Measurements on BaTiO3 (R3m) find a volume of 12.84 Å³/atom (diffraction). SevenNet-0 (machine-learned potential) predicts that rhombohedral BaTiO3 in R3m has a mean atomic volume of 13.5 A^3/atom.